{"formula": "In4P3As", "sg": "Amm2", "case": "neutral In vacancy (next to 1 As and 3 P), cell size N_atoms = 32", "xc": "r²SCAN+rVV10", "remark": "doubtful: the moment doesn't fit the electron count, so bands are partly filled on this k-mesh", "net spin moment of the cell [μB]": 1.339, "largest spin moment on one atom [μB]": 0.177}
{"formula": "Hg3SeTe2(11-20) slab", "sg": "P3m1", "case": "6.8 Å thick", "xc": "DFT-PBEsol", "surface energy [J/m²]": 0.20}
{"formula": "cotunnite-type barium chloride(001) slab", "case": "9.4 Å thick", "xc": "DFT-PBEsol", "ionization potential [eV]": 6.86}
{"formula": "rock-salt PbTe", "sg": "Fm-3m", "xc": "PW91", "theoretical band gap [eV]": 0.71, "experiment": "band gap = 0.31 eV (rock salt, 300 K)"}
{"formula": "InAl2P2As(100) slab", "sg": "Imm2", "case": "6.0 Å thick", "xc": "PBE+D3(BJ)", "electron affinity [eV]": 4.90}
{"formula": "In3AlGa2P6", "sg": "P31m", "case": "Si atom occupying an In lattice site, 1/9 substitution", "xc": "DFT-r2SCAN", "lattice constant a [Å]": 6.904, "lattice constant c [Å]": 6.571, "mean distance from the doped site to its 4 nearest neighbours [Å]": 2.284, "change in volume per atom [%]": -1.686}
{"formula": "tantalum tetratelluride (TaTe4)", "case": "thin (110)-oriented layer, approx. thickness 9 Å, Se instead of the outermost Te", "xc": "MS2", "density of states within about 0.2 eV of the Fermi level [states/eV per atom]": 0.416}
{"formula": "Si5Ge2C", "sg": "P-42m", "xc": "DFT-PBEsol", "density [g/cm³]": 3.498, "mean distance to the nearest neighbour [Å]": 2.135, "lattice constant a [Å]": 5.204, "lattice constant c [Å]": 5.217, "mean distance from Ge to its 4 nearest neighbours [Å]": 2.360, "mean distance from C to its 4 nearest neighbours [Å]": 2.006}
{"formula": "Zr2InC MAX phase", "xc": "SevenNet-l3i5 (machine-learned potential)", "volume [Å³ per atom]": 18.7}
{"formula": "InGaSeTe", "sg": "R3m", "case": "two-dimensional structure, N = 3 layers", "xc": "PBEsol+D3(BJ)", "remark": "doubtful", "ionization potential [eV]": 4.78}
{"formula": "SnSi9", "sg": "Cm", "case": "neutral Si vacancy (site 5 of 9), 30-atom cell, Si-rich", "xc": "SevenNet-0 (machine-learned potential)", "formation energy [eV]": 2.30}
{"formula": "KNaSe", "sg": "Pnma", "case": "(100) surface, 8.1 Å film", "xc": "DFT-PBE", "electron affinity [eV]": 1.80}
{"formula": "SnSi2GeO8", "sg": "Pm", "xc": "HSE06+D3(BJ)-ATM", "remark": "doubtful: it includes the strain energy of another functional's geometry", "energy of mixing from SnSi3O8 and SnGe3O8 in the P2/m structure [meV/atom]": 13.00}
{"formula": "YTaSe5S", "sg": "Pm", "xc": "r²SCAN+D3(BJ)", "volume [Å³ per atom]": 23.2}
{"formula": "MnP-type nickel monosilicide(100) slab", "sg": "Pnma", "case": "7.7 Å thick", "xc": "SevenNet-l3i5 (machine-learned potential)", "surface energy [J/m²]": 1.90}
{"formula": "AlGa3N2P2", "sg": "P3m1", "case": "neutral Al-on-Ga antisite (site 1 of 3), in-plane strain: +2.4% biaxial, plane: (0001), cell size: 32 atoms, μ_i = μ_i(pure element)", "xc": "DFT-PBEsol", "formation energy [eV]": -1.14}
{"formula": "In3Ga2Sb5", "sg": "R3m", "case": "Cd substituting for In (site 3 of 3), 11.1% Cd", "xc": "DFT-PBEsol", "remark": "doubtful", "density of states within about 0.4 eV of the Fermi level [states/eV per atom]": 0.134}
{"formula": "Ti8N5", "sg": "P-4m2", "case": "O atom occupying a N lattice site (site 2 of 4), 1/10 substitution", "xc": "DFT-PBEsol", "substitution energy [eV]": -1.49}
{"formula": "Ge2Sc2Se2Te3(010) slab", "sg": "Cm", "case": "11.4 Å thick", "xc": "DFT-PBE", "remark": "doubtful: it includes the strain energy of another functional's geometry", "surface energy [J/m²]": 0.13}
{"formula": "silver chromium disulfide (AgCrS2)", "sg": "R3m", "xc": "DFT-PBE", "lattice constant a [Å]": 3.548, "lattice constant c [Å]": 20.38, "density [g/cm³]": 5.021, "mean distance to the nearest neighbour [Å]": 2.416, "shortest distance between two atoms [Å]": 2.393, "experiment": "a = 3.499, c = 20.549 Å (trigonal layered R3m, ceramic, 300 K, powder XRD)"}
{"formula": "La2Zn6PbSi3", "sg": "P-6m2", "xc": "revTPSS", "remark": "doubtful: it includes the strain energy of another functional's geometry", "formation energy [eV per atom]": -0.14}
{"formula": "ScYN2(110) slab", "sg": "P4/mmm", "case": "7.0 Å thick", "xc": "vdW-DF-C09", "remark": "doubtful: it includes the strain energy of another functional's geometry", "surface energy [J/m²]": 1.38}
{"formula": "tetragonal tungsten trioxide(100) slab", "sg": "P4/ncc", "case": "7.9 Å thick", "xc": "PET-OMat-S (machine-learned potential)", "surface energy [J/m²]": 0.92}
{"formula": "wurtzite magnesium selenide(11-20) slab", "sg": "P6_3mc", "case": "8.4 Å thick", "xc": "DFT-r2SCAN", "surface energy [J/m²]": 0.50}
{"formula": "Li2ClF(110) slab", "sg": "P4/mmm", "case": "21.2 Å thick", "xc": "AM05", "surface energy [J/m²]": -0.22}
{"formula": "Hf2Se3S", "case": "two-dimensional structure", "xc": "DFT-PBE", "remark": "doubtful: it includes the strain energy of another functional's geometry", "energy of mixing from HfSe2 and HfS2 as such sheets [meV/atom]": 1.742}
{"formula": "bismuth oxyselenide (Bi2O2Se)", "sg": "I4/mmm", "case": "(101)-oriented surface, 7.5 Å thick", "xc": "DFT-PBE", "mean distance to the nearest neighbour [Å]": 2.328, "distance between the film's outermost nuclei [Å]": 5.870, "shortest distance between two atoms [Å]": 2.172}
{"formula": "CuPt-ordered InAlP2", "sg": "R3m", "case": "(11-20) surface, 6.1 Å film", "xc": "HSE06@PBE", "electron affinity [eV]": 4.58}
{"formula": "SbInSeTe2", "sg": "R3m", "case": "two-dimensional structure, N = 3 layers", "xc": "DFT (LDA)", "remark": "doubtful", "work function [eV]": 4.48}
{"formula": "SnSi5C6", "sg": "P3m1", "case": "neutral Si vacancy (site 3 of 5), 36-atom simulation cell, with respect to the elemental phases", "xc": "DFT (LDA)", "remark": "doubtful: it includes the strain energy of another functional's geometry", "formation energy [eV]": 7.80}
{"formula": "CuPt-ordered InGaSb2(11-20) slab", "sg": "R3m", "case": "4.4 Å thick", "xc": "DFT (LDA)", "mean distance to the nearest neighbour [Å]": 2.633, "distance between the film's outermost nuclei [Å]": 3.010, "shortest distance between two atoms [Å]": 2.581}
{"formula": "FeNi3B4", "sg": "Amm2", "xc": "DFT-r2SCAN", "net magnetic moment [μB per atom]": 0.18}